chalcopyrite AlCuS2 / B3LYP / bulk modulus: 72 GPa; vs measured: bulk modulus 94 GPa (chalcopyrite)
BeTe (F-43m), on the r2SCAN structure / DD-RSH-CAM with spin-orbit coupling / computed band gap: 2.64 eV; vs measured: band gap 2.8 eV (zinc blende, 300 K, indirect, optical reflection)
CoGe3La (I4mm, no. 107) / rev-vdW-DF2 / lattice constant a: 4.346 Å / lattice constant c: 9.856 Å; vs measured: a = 4.351, c = 9.872 Å (tetragonal BaNiSn3 type, 300 K, powder X-ray diffraction)
EuO4V (I41/amd, no. 141) / r²SCAN+rVV10 / cohesive energy: 6.15 eV per atom
bytízite (Cu3SbSe3) / r²SCAN+D4 / computed band gap: 0.71 eV; vs measured: band gap 0.95 eV (powder, 295 K, optical absorption edge)
ErPt3 (Pm-3m, no. 221) / HSEsol / lattice constant a: 4.022 Å; vs measured: a = 4.052 Å (X-ray powder diffraction)
tetragonal BaC2 (I4/mmm) / rev-vdW-DF2 / energy of formation: 0.00 eV/atom; vs measured: formation enthalpy -17.7 kcal/mol (298 K)
BrNaO3 (P213, no. 198) / LAK / lattice constant a: 6.629 Å; vs measured: a = 6.709 Å (gamma-irradiated to 10.01 Mrad, X-ray symmetric focusing camera)
LuNiC2 (Amm2) / optB86b-vdW / energy of formation: -0.38 eV/atom
CsCl-type BrTl (Pm-3m, no. 221) / AM05 / volume: 31.3 Å³/atom; vs measured: volume 31.52 Å³/atom (diffraction)
ZrAu2 (I4/mmm) / vdW-DF2 / volume: 21.0 Å³/atom
hcp Hf / rev-vdW-DF2 / lattice constant a: 3.173 Å / lattice constant c: 5.020 Å; vs measured: a = 3.19, c = 5.05 Å (hcp)
colquiriite AlCaF6Li / optB88-vdW / bulk modulus: 72 GPa
CdCsSe3Y (Cmcm, no. 63), based on the r²SCAN-rVV10 crystal structure / G0W0@PBE / computed band gap: 3.45 eV; vs measured: optical gap 2.54 eV (for light along the 11.1 Å axis, at an unstated temperature, by optical absorption, on a single crystal)
HgO4S (Pmn21, no. 31) / r²SCAN+rVV10 / lattice constant a: 6.621 Å / lattice constant b: 4.741 Å / lattice constant c: 4.803 Å; vs measured: a = 6.572, b = 4.778, c = 4.812 Å (diffraction, on the paper's own axes)
URu2Si2 (I4/mmm) / revTPSS (remark: in its own antiferromagnetic order) / net moment: 0.00 μB/atom
WB4 (P63/mmc) / LAK / energy of formation: -0.20 eV/atom
Al4W (Cm, no. 8) / r²SCAN+D4 / net moment: 0.00 μB/atom
Al2Mo3O12 (P21/c, no. 14) / PBE+U / energy of formation: -2.39 eV/atom
CsCl-type FeTi / revPBE / bulk modulus: 185 GPa
wulfenite (PbMoO4) (I41/a) / optB88-vdW / volume: 15.2 Å³/atom; vs measured: volume 14.90 Å³/atom (diffraction)
AlNi2Zr (Fm-3m, no. 225) / revTPSS / lattice constant a: 6.062 Å; vs measured: a = 6.123 Å (Cu2MnAl type)
chalcopyrite MgP2Si, geometry optimized with r2SCAN / HLE17 / computed band gap: 2.37 eV; vs measured: band gap 2.2 eV
hP12-WB2 (P63/mmc) / revPBE / isotropic shear modulus: 219 GPa / isotropic Young's modulus: 532 GPa / isotropic Poisson's ratio: 0.218 / elastic constant C11: 579 GPa / elastic constant C12: 144 GPa / elastic constant C13: 184 GPa